Formula, Symmetry, System, Functional, Remark, Result, measured
trigonal Mg2CaAs2, P-3m1, "(0001) biaxial strain, ε = +1.6%", PBEsol, without LO-TO splitting, top optical phonon 270 cm-1, -
rhombohedral bismuth nickel oxide, R3c, -, PBE, -, lowest optical phonon at the zone centre (negative if imaginary) 70.84 cm⁻¹, -
orthorhombic Pt6Zr5Hf5, Amm2, -, PBEsol, -, energy of formation -0.9 eV/atom, -
GdY2MoB7, Cmcm, -, PBE+U, -, net moment 0.7 μB/atom, -
rock-salt hafnium(IV) carbide, -, -, PBEsol, -, lattice constant a 4.605 Å; density 12.96 g/cm³; mean distance to the nearest neighbour 2.303 Å; shortest distance from C to its first shell of neighbours 2.303 Å; longest distance from C to its first shell of neighbours 2.303 Å, "a = 4.64 Å (powder, X-ray diffraction), density 12.67 g/cm³ (NaCl type, X-ray density)"
orthorhombic TaHfSiGe, Pmm2, at p = 16 GPa, PBE, -, lattice constant a 3.667 Å; lattice constant b 7.473 Å; lattice constant c 4.599 Å; density 12.13 g/cm³; mean distance to the nearest neighbour 2.604 Å; mean distance from the Hf site to its 12 nearest neighbours 2.858 Å, -
tetragonal BAlN2, P-4m2, -, PBE, -, mean electronic relative permittivity 4.812; long-wavelength refractive index (mean over directions) 2.194; birefringence (extraordinary less ordinary index) 0.006, -
tetragonal Cd2STe, P-4m2, "+1.5% biaxial strain in (110), no Poisson relaxation", PET-OMat-S (machine-learned potential), -, lowest optical phonon at the zone centre (negative if imaginary) 43.56 cm⁻¹, -
Al2SbAs, P-4m2, -, PBEsol, -, density 4.000 g/cm³; mean distance to the nearest neighbour 2.535 Å; lattice constant a 4.190 Å; lattice constant c 5.927 Å; mean distance from the Sb site to its 4 nearest neighbours 2.634 Å, -
Fe3Cu4In, Pmmm, -, PBEsol, -, net moment 0.9 μB/atom, -
In2GaAs3, Imm2, -, r²SCAN, -, lattice constant a 4.207 Å; lattice constant b 12.64 Å; lattice constant c 5.977 Å; density 5.478 g/cm³; mean distance to the nearest neighbour 2.520 Å, -
Cu2GaAlO4, P-3m1, +2% uniaxial strain along [0001], B3LYP, -, theoretical smallest direct gap 4.390 eV, -